With r²SCAN+U, we obtain for Y$_2$FeSbO$_7$ in No. 74 a computed lowest direct bandgap of 2.59 eV.

Calculations on MgPtZn in No. 74 with DFT (PBEsol) yield an E$_f$ of -0.63 eV per atom.

Calculations on Li$_3$Cd$_2$NbO$_6$ in No. 70 with DFT (r2SCAN) yield a magnetization M of 0.00 μB per atom.

With hybrid DFT (HSE06), we obtain for zinc-blende CdS in No. 216 a computed lowest direct bandgap of 2.14 eV. In experiments on CdS (F-43m), the band gap is 2.42 eV (sphalerite, 298 K).

With DFT (r2SCAN), we obtain for MgTi$_8$O$_6$ in No. 10 a theoretical density of 4.59 g/cm3, an E$_{compound}$ − E$_{competing}$ phases of 74 meV per atom, a cohesive energy of 6.01 eV per atom and a N(E$_F$) of 0.24 per eV per atom.

With hybrid DFT (HSE06), we obtain for rhombohedral sodium hexafluorobismuthate in No. 148 a magnetization M of 0.00 μB per atom.

Calculations on KCuSe in P63/mmc with r²SCAN+rVV10 yield an E$_f$ of -0.80 eV per atom.

With PBE0, we obtain for Ca$_{16}$Hf$_{15}$PoO$_{48}$ in No. 2 a theoretical density of 6.95 g/cm3 and an E$_{compound}$ − E$_{competing}$ phases of 9 meV per atom.

With r²SCAN+U, we obtain for Ti$_{23}$RuO$_{48}$ in No. 8 (remark: the magnetic order is undecided) a maximum atomic magnetic moment μ$_{max}$ of 1.08 μ_B, a magnetization of 0.03 T and a FM stabilisation energy against the most favourable competing order of 0.0 meV per magnetic atom.

Calculations on Ca4O2(CO4) in P-3 with DFT (r2SCAN) yield a theoretical density of 3.06 g/cm3 and a cohesive energy of 5.54 eV per atom.

With DFT (r2SCAN), we obtain for NaLuO$_2$ in No. 166 a volume per atom of 13.1 Å³ per atom.

Calculations on BaAuC$_4$ in No. 51 (non-spin-polarized) with r²SCAN+rVV10 yield an E$_f$ of -0.29 eV per atom.

With r²SCAN+rVV10, we obtain for NaScTi2Se2S4 in C2/m a theoretical density of 3.31 g/cm3, an E$_{compound}$ − E$_{competing}$ phases of 40 meV per atom and a cohesive energy of 4.91 eV per atom.

Calculations on the neutral zinc vacancy (V$_\text{Zn}$) in MgZnTe$_2$ in No. 122 (Zn-rich regime) with DFT (r2SCAN) yield an E$_{form}$ of 3.18 eV.

Calculations on Ta2TcB2 in Pnnm with DFT (r2SCAN) yield a theoretical density of 13.48 g/cm3, an E$_{compound}$ − E$_{competing}$ phases of 39 meV per atom, a cohesive energy of 7.64 eV per atom and a N(E$_F$) of 0.31 per eV per atom.

With DFT (r2SCAN), we obtain for a (1 0 1)-oriented surface of Ti$_4$WGe$_3$ in No. 140 a surface formation energy of 2.00 J m-2.

With the study of a defect in HSE06 (with r²SCAN+rVV10's lattice and size correction), we obtain for F on S's site in BiAlS3 in Cm an ionisation energy of the F donor (E$_{CBM}$ − E$_D$) from HSE06 of 0.92 eV, a HSE06 acceptor ionisation energy of the defect, measured from the top of the valence band of 1.79 eV and a deepest defect energy level above the VBM or below the CBM, whichever is closer (DFT-HSE06) of 0.92 eV.

With r²SCAN+rVV10, we obtain for ZnGaSnSb$_3$ in No. 44 an E$_f$ of -0.09 eV per atom.

With DFT (r2SCAN), we obtain for RhPdAl2 in Pmma a magnetization M of 0.00 μB per atom.

With DFT (r2SCAN), we obtain for CsY$_3$F$_{10}$ in No. 225 a computed VBM–CBM gap of 7.98 eV.

Calculations on Y$_2$SeS$_2$ in No. 15 with r²SCAN+rVV10 yield a magnetization M of 0.00 μB per atom.

Calculations on layered α-LiAlO$_2$ with DFT (r2SCAN) yield a theoretical density of 3.41 g/cm3 and an E$_{compound}$ − E$_{competing}$ phases of -80 meV per atom. As measured, it has a density of 3.401 g/cm³ (α).

With r²SCAN+rVV10, we obtain for Ba$_7$LaCoFe$_3$S$_{16}$ in No. 6 a magnetization M of 0.11 μB per atom.

With DFT-LDA, we obtain for Cs$_2$BaSiO$_4$ in No. 12 a G of 17 GPa and a Young modulus of 45 GPa.

With DFT (r2SCAN), we obtain for a hydrogen interstitial (H$_\text{i}$) in Pb$_3$BiTe$_4$ in No. 221 an interstitial hydrogen binding energy of -0.75 eV and a partial atomic volume of a single added H atom of 20.5 Å3.

Calculations on CaY$_3$Si$_4$ in No. 59 with DFT (r2SCAN) yield a volume per atom of 22.1 Å³ per atom.

With r²SCAN+rVV10, we obtain for V$_3$O$_5$ in No. 63 a volume per atom of 10.9 Å³ per atom. In the lab, V3O5 (C2/c) shows a volume of 10.17 Å³/atom (diffraction).

Calculations on RbBaHf$_6$N$_9$ in No. 149 with DFT (r2SCAN) yield a volume per atom of 14.9 Å³ per atom.

Calculations on V$_{17}$S$_{32}$ in No. 1 with hybrid DFT (HSE06) yield a computed VBM–CBM gap of 0.39 eV.

With DFT (r2SCAN), we obtain for Sc$_2$Co$_3$Ga in No. 194 (remark: the magnetic order is undecided) a maximum atomic magnetic moment μ$_{max}$ of 1.68 μ_B, a magnetization of 0.49 T, a spin polarization ratio at the Fermi energy (absolute value) of 26 % and a FM stabilisation energy against the most favourable competing order of 2 meV per magnetic atom.

Calculations on a (0 0 1)-oriented surface of Ba$_2$CaMoO$_6$ in No. 87 (against: GaAs) with band alignment (HSE06, as a correction to r²SCAN+rVV10) (remark: from the mean of two faces 1.1 eV apart; about 1.1 eV more on a face of like energy) yield a HSE06 hole injection barrier from GaAs at the lowest-energy surface of 0.53 eV.

With r²SCAN+rVV10, we obtain for the (010) surface of Cs2Pt2In in Ibam a WF of 2.13 eV.